PBEsol+DMFT gives Fe₂AlB₂ (space group Cmmm) (+3.6% [100]/[001] shear strain) a theoretical band gap of 0.00 eV. When unstrained Fe2AlB2 (Cmmm) is measured, the band gap is 0 eV (metallic, no gap).
DFT-PBEsol gives CaAu₃Ni₂ (space group P6/mmm) (same cell size and shape as BaAu₃Ni₂) a theoretical band gap of 0.00 eV.
hybrid DFT (HSE06) gives CsRb₃Gd₄S₈ (space group R3̄m) (same cell size and shape as CsRb₃Gd₄Se₈) a theoretical band gap of 3.14 eV.
vdW-DF2 gives Hg₅Se₄Te (space group Immm) a theoretical band gap of 0.00 eV.
DFT (r2SCAN) gives Ba₂BiNbO₆ (space group P1̄) a theoretical band gap of 2.32 eV. As measured, Ba2BiNbO6 (double perovskite, R-3) has a band gap of 2.8 eV (film, 300 K, UV-vis-NIR absorption).
HSEsol gives HfNb₄ (space group C2/m) a theoretical band gap of 0.00 eV.
OFR2 gives Mo₂AsP (space group Pmm2) a theoretical band gap of 0.00 eV.
DFT (LDA) predicts that GaBPAs (space group R3m) (+2.4% isotropic strain within the (0001) plane) has a theoretical band gap of 0.71 eV.